DFT results

crystal; symmetry; system; functional; remark; result; measured
ZrTiGe2Si2; C2; (001) plane strained biaxially by +3%; r2SCAN; -; "unit cell dimension a 5.205 angstrom; b-axis lattice constant 8.925 angstrom; c 5.095 angstrom; calculated density 5.547 g/cm^3; nearest-neighbor distance averaged over all atoms 2.644 angstrom; shortest Si nearest-neighbour distance 2.632 angstrom"; -
SbF3 (antimony trifluoride); Pm-3m; -; PET-MAD-S 1.6 (machine-learned potential); -; V/N 21.3 Å^3/atom; SbF3 (Ama2): volume = 16.76 Å³/atom (diffraction)
Al2AsN; P4/mmm; -; PET-MAD-S 1.6 (machine-learned potential); without LO-TO splitting; ω_max(Γ) 512 1/cm; -
Pb2MoO5; C2/m; -; LAK; -; enthalpy of formation -2.01 eV atom⁻¹; formation enthalpy = -1274 kJ/mol (298.15 K, solution calorimetry)